Simulation summary

At the PBE level, cubic lanthanum monosulfide (Fm$\bar{3}$m) (on the lattice of LaSe) shows a bulk modulus of 47 GPa. In the lab, unstrained LaS (fcc, Fm-3m) shows a bulk modulus of 83 GPa.

At the PBEsol level, CsZnF3 (Pm-3m) shows a bulk modulus of 76 GPa.

At the EAM (force field) level, orthorhombic CoPtNi$_2$ (Cmmm) shows a bulk modulus of 200 GPa.

According to SevenNet-0 (machine-learned potential), tetragonal ordered SrZr$_{0.5}$Hf$_{0.5}$O$_3$ (P4mm) has a bulk modulus of 149 GPa.

According to PET-OMat-S (machine-learned potential), monoclinic ordered Hf$_{0.5}$Ti$_{2.5}$WC$_4$ (C2/m) has a bulk modulus of 270 GPa.

According to MACE-MPA-0 (machine-learned potential), tetragonal ordered PbZr$_{0.5}$Hf$_{0.5}$O$_3$ (P4/mmm) has a bulk modulus of 166 GPa.

According to PET-OMat-S+D3(BJ) (machine-learned potential), monoclinic ordered In$_{0.5}$Ga$_{0.375}$Al$_{0.125}$N (Pm) has a bulk modulus of 148 GPa.

According to PET-OMAD-S (machine-learned potential), TaNbAs2 (Pm) has a bulk modulus of 152 GPa.

At the PBE level, cubic beryllium (Fm$\bar{3}$m) shows a bulk modulus of 134 GPa. As measured, Be (hcp, P63/mmc) has a bulk modulus of 112 GPa (single crystal, ultrasonic).

At the rigid-ion Morse (force field) level, trigonal BaSc$_2$Si$_2$O$_8$ (P$\bar{3}$) (remark: doubtful: it relaxed to a cell whose proportions differ from the given one's by over 8%) shows a bulk modulus of 61 GPa.

According to PBEsol, AlB2-type yttrium diboride has a bulk modulus of 173 GPa.

According to PET-OMat-S (machine-learned potential), rhombohedral Ru$_3$NiSi$_4$ (R3) has a bulk modulus of 206 GPa.

At the r2SCAN level, cubic trichromium silicide (Pm$\bar{3}$n) shows a bulk modulus of 268 GPa.

According to PBE, YInN2 (P4/mmm) has a bulk modulus of 151 GPa.

According to r2SCAN, cubic yttrium platinum bismuthide (F$\bar{4}$3m) has a bulk modulus of 97 GPa.

According to SevenNet-0 (machine-learned potential), tetragonal FeCo$_2$Pd (P4mm) has a bulk modulus of 79 GPa.